Calculated properties

Task: estimate the DFT-r2SCAN result for GaB₄As₄Sb in Imm2 (constrained to the GaB₄P₄Sb lattice) (remark: without LO-TO splitting).
Answer: maximum zone-center phonon frequency (no LO-TO splitting) 759 cm-1

Q: What does DFT-r2SCAN give for brownmillerite Sr₂In₂O₅ in Ima2 (+2% [001] uniaxial strain) (remark: without LO-TO splitting)?
A: The maximum zone-center phonon frequency (no LO-TO splitting) is 670 cm-1.

Q: What does DD-r2SCANH+SOC give for ordered In₀.₇₅Al₀.₂₅P in R3m (constrained to the In₃AlAs₄ lattice)?
A: The calculated Eg (direct) is 1.296 eV.
Experimentally, In0.75Al0.25P (alloy, P63mc) has a band gap of 2.05 eV (nanostructure, 300 K, cathodoluminescence).

Q: What does DFT-PBEsol give for KSrBi in F4̄3m?
A: The lowest ω_opt(Γ) (< 0 if imaginary) is 91.90 cm-1 and the birefringence Δn (ne − no) is 0.000.